When a 2D sheet of InTe in P6_3/mmc (2 layers thick) is calculated with DFT-HSE06, the calculated smallest valence-to-conduction band gap at the same k-point is 1.748 eV. Measurements on InTe (P63/mmc) find a band gap of 2.1 eV (film, 1 layer, scanning tunnelling spectroscopy). We ran DFT (LDA) on GeSi5 in Imm2 and found that its calculated smallest valence-to-conduction band gap at the same k-point is 0.929 eV. We ran DFT-PBEsol on the (010) surface of Mg3ZnO4 in C2/m (6.0 Å film) and found that its calculated smallest valence-to-conduction band gap at the same k-point is 1.512 eV. We ran r²SCAN+rVV10 on LiORb in P6_3/mmc and found that its calculated smallest valence-to-conduction band gap at the same k-point is 3.306 eV. We ran HSE06@PBE on the (11-20) face of Al2AsP in R3m (film 17.7 angstroms in thickness) and found that its calculated smallest valence-to-conduction band gap at the same k-point is 2.143 eV. We ran DFT-r2SCAN on wurtzite OZn in P6_3mc and found that its calculated smallest valence-to-conduction band gap at the same k-point is 1.233 eV. As measured, it has a band gap of 3.37 eV (powder, 10 K, photoluminescence). When zircon-type O4SiZr is calculated with PBE0@PBE, the calculated smallest valence-to-conduction band gap at the same k-point is 7.975 eV. We ran WC on Ba2OS in R-3m and found that its calculated smallest valence-to-conduction band gap at the same k-point is 2.003 eV. When a 2D sheet of STeW in P6_3mc (2 layers thick) is calculated with HSE06@PBE, the calculated smallest valence-to-conduction band gap at the same k-point is 1.141 eV. We ran HSE06@PBE on a 2D sheet of monoclinic InSe in C2/m (2 layers thick) and found that its calculated smallest valence-to-conduction band gap at the same k-point is 2.265 eV. As measured, bulk InSe (hexagonal layered) has a smallest direct gap of 1.4 eV. We ran DFT-PBEsol on the (100) surface of Rb2CdCl4 in I4/mmm (7.8 Å film) and found that its calculated smallest valence-to-conduction band gap at the same k-point is 3.494 eV. We ran DFT (LDA) on the (101) surface of TlGaTe2 in I4/mcm (7.9 Å film) and found that its calculated smallest valence-to-conduction band gap at the same k-point is 1.080 eV. When rutile TiO2 in P42/mnm is calculated with DFT (LDA), the calculated smallest valence-to-conduction band gap at the same k-point is 1.812 eV. As measured, it has a smallest direct gap of 3.2 eV (rutile). We ran rev-vdW-DF2 on a 2D sheet of Mo2S3Se in C2/m (1L) and found that its calculated smallest valence-to-conduction band gap at the same k-point is 1.703 eV. When a sheet of NbS2Cl2 in C2/m (2 layers) is calculated with PBE0@PBE, the calculated smallest valence-to-conduction band gap at the same k-point is 3.127 eV. We ran DFT-PBE on the (11-20) face of AsGa3PSb in P3m1 (film 6.1 angstroms in thickness) and found that its calculated smallest valence-to-conduction band gap at the same k-point is 0.346 eV.